K2EuWO4(PO4) (Ibca): theory against experiment

Volume
- calculated, r2SCAN: 16.39 Å³/atom
- experiment: 16.31 Å³/atom (293 K, diffraction)